Simulation summary

formula	symmetry	case	method	remark	atomic volume [Å³ per atom]	expt.
cubic Ba3MgO	Pm-3m	+1% biaxial strain in the (001) plane	SevenNet-0 (machine-learned potential)	-	36.3	-
cubic Au4Pb4Bi3Sb	P-43m	-	DFT-HSE06	-	28.2	-
orthorhombic MgNi5	Cmmm	-	DFT-PBEsol	-	11.2	-
orthorhombic PtGe2	Pnnm	+1.2% uniaxial strain along [001]	DFT-r2SCAN	-	17.8	unstrained PtGe2 (Pnnm): volume = 17.39 Å³/atom (diffraction)
monoclinic GeSiCSn	Cc	at 2.5 GPa	DFT-HSE06	-	17.4	-
rhombohedral Na3TeO3F3	R3	-	r2SCAN+D4	-	13.2	-
orthorhombic ordered Hf2Se0.5S0.5	Amm2	-	DFT-r2SCAN	-	20.1	-
tetragonal MgSe	P4_2/mnm	-	optB88-vdW	-	28.3	-
monoclinic Cu2PbO2	C2/c	-	SG4	-	14.5	volume = 15.08 Å³/atom (diffraction)
rhombohedral PbGe2Si5	R3m	-	DFT-PBEsol	-	22.7	-
Mn3SnN antiperovskite	-	-	DFT-HSE06	doubtful	16.3	-
AlTe	C2/m	-	r2SCAN+D3(BJ)-ATM	-	31.6	-
tetragonal TiSi4C5	I-4	-	MS0	-	10.9	-
RbK2ReO4	I-4	at 15 GPa	DFT-r2SCAN	-	14.9	-
Zn4STe3	Cm	-	PET-OMat-S (machine-learned potential)	-	27.0	-
orthorhombic Ca8N2Bi2TeSe	Amm2	-	DFT-PBEsol	-	25.2	-
hcp Fe	-	-	EAM (force field)	-	11.9	Fe (Im-3m): volume = 11.64 Å³/atom (10 K, diffraction)
hexagonal ordered Al0.5Ga0.5	P-6m2	-	vdW-DF3-opt1	-	17.2	-
cubic TaIrSi	F-43m	-1.5% uniaxial strain along [111]	BEEF-vdW	-	17.5	unstrained TaIrSi (Pnma): volume = 14.64 Å³/atom (diffraction)
cubic CsCu	Pm-3m	-	PET-MAD-S 1.6 (machine-learned potential)	-	39.8	-
tetragonal YTiPO	P4/nmm	-	SevenNet-l3i5 (machine-learned potential)	-	17.4	-
LiN3	C2/m	-	DFT-PBEsol	-	10.6	-
trigonal Ta2Nb2CN	P3m1	+1% biaxial strain in the (11-20) plane	PET-OMat-S (machine-learned potential)	-	14.1	-
orthorhombic ordered Sn0.4Si0.6	Imm2	-	DFT (LDA)	-	24.4	-
tetragonal PdZn2	P4/mmm	-	DFT-PBEsol	-	16.9	-
monoclinic InAl2As2Bi	Pm	-	PBEsol+D3	-	26.7	-
MoAu3	Pmmn	-	EAM (force field)	-	17.3	-
triclinic V2O5	P-1	-2% uniaxial strain along [100]	HSE06+D3(BJ)	-	12.6	unstrained V2O5 (Pmmn): volume = 12.65 Å³/atom (diffraction)
orthorhombic TaPd2	Immm	+1.2% biaxial strain in the (001) plane	PET-OMat-S (machine-learned potential)	-	16.1	unstrained TaPd2 (Immm): volume = 15.36 Å³/atom (diffraction)
rhombohedral HgAl4As4Se	R3m	-	DFT-PBEsol	-	23.8	-
monoclinic Y2AlN	C2/m	-	PET-OMat-S (machine-learned potential)	-	20.2	-
trigonal In2AlN3	P3m1	at 15 GPa	DFT-PBEsol	-	12.7	-